- AgCuIn intermetallic [I4mm], -4.5% equibiaxial strain in (100): optB88-vdW volume 17.4 Å³ per atom
- yttrium zirconium boride YZrB4 [P6/mmm]: r²SCAN+rVV10 volume 11.1 Å³ per atom
- TaW2Nb2 intermetallic [I4/mmm]: r2SCAN volume 17.0 Å³ per atom
- NiAs-type NbS: PBEsol volume 15.1 Å³ per atom; vs measured: volume = 15.42 Å³/atom (diffraction)
- Nb2Ni [I4/mcm], +2.4% biaxial strain in the (100) plane: r2SCAN volume 15.9 Å³ per atom
- ZrAs2O6F2 [P-3m1]: r²SCAN+D3(BJ) volume 14.8 Å³ per atom
- ordered Na0.25K0.75Br [Cmmm]: LAK volume 33.0 Å³ per atom
- TaPt [Cmcm], +1.5% biaxial strain in the (010) plane: BEEF-vdW volume 17.3 Å³ per atom
- TaZr3Ti2N6 [P-3m1]: r²SCAN+SOC volume 11.0 Å³ per atom
- RuW2C2N [Amm2]: r2SCAN volume 10.2 Å³ per atom
- TaNbAu3 intermetallic [Cmcm]: PET-OMAD-S (machine-learned potential) volume 16.9 Å³ per atom
- calcium scandium copper telluride CaScCuTe3 [P21/m]: r2SCAN volume 27.5 Å³ per atom